Zr2S3Se, free-standing 2D crystal by PBE+SOC => computed smallest direct gap 0.752 eV
trigonal CrZrN2 (space group P-3m1, trigonal) by PBEsol (remark: not the ground state) => elastic constant C12 93.94 GPa, elastic constant C13 175.6 GPa, elastic constant C33 587.0 GPa, elastic constant C44 160.0 GPa, largest spin moment on one atom 1.934 μB, Poisson's ratio (Hill average) 0.241
monoclinic Zn4Se2STe (space group Pm, monoclinic), +0.75% biaxial strain in the (010) plane by PBEsol => volume 23.0 Å³/atom
orthorhombic Ge2N2O (space group Cmc21, orthorhombic), -0.8% biaxial strain in the (001) plane by PBE => energy relative to the unstrained cell 1.198 meV/atom, mean in-plane stress, positive in tension -1.603 GPa
rhombohedral Si3C (space group R3m, rhombohedral) by PBE => density of states within about 0.2 eV of the Fermi level 0.187 states/eV per atom, mean Fermi velocity 6.433 10⁵ m/s
tetragonal ZrO2, +1% uniaxial strain along [110], other dimensions held by rigid-ion Morse (force field) (remark: doubtful: the result may have an error that comes from the set-up or the analysis) => lowest optical phonon at the zone centre (negative if imaginary) 422.2 cm⁻¹
trigonal BAlAsSb (space group P3m1, trigonal) by r2SCAN+rVV10 => computed band gap 0.76 eV
trigonal AlBNP (space group P3m1, trigonal) by rSCAN => energy of formation -0.88 eV/atom
orthorhombic SnCdZn3Ag3 (space group Pmm2, orthorhombic), -0.8% biaxial strain in the (100) plane by MACE-MPA-0 (machine-learned potential) => volume 19.2 Å³/atom
monoclinic SnSSe (space group P2/m, monoclinic), +3% uniaxial strain along [001] by PBE+D3(BJ) (remark: doubtful: the pseudopotential, basis or grid may have caused an error) => lowest optical phonon at the zone centre (negative if imaginary) 65.77 cm⁻¹
monoclinic PtTaS4 (space group P2/m, monoclinic) by PBE+D3(BJ) => volume 19.1 Å³/atom
hexagonal SnKAs (space group P63mc, hexagonal) by AM05 => volume 31.8 Å³/atom; vs observed: volume = 31.13 Å³/atom (diffraction)
orthorhombic Zn3Ni3Ge2 (space group Pmm2, orthorhombic), +1.12% shear strain between [001] and [010] by LDA+SOC => density of states within about 0.2 eV of the Fermi level 0.370 states/eV per atom, energy relative to the unstrained cell 0.246 meV/atom, shear stress 0.577 GPa
InBN2 (space group P3m1) by LDA => lowest optical phonon at the zone centre (negative if imaginary) 183.0 cm⁻¹
NiSe, free-standing 2D crystal by LDA => lowest optical phonon at the zone centre (negative if imaginary) 82.69 cm⁻¹
Hf2Si2SeS (space group P4mm), +0.5% uniaxial strain along [001] by PBEsol => computed band gap 0.00 eV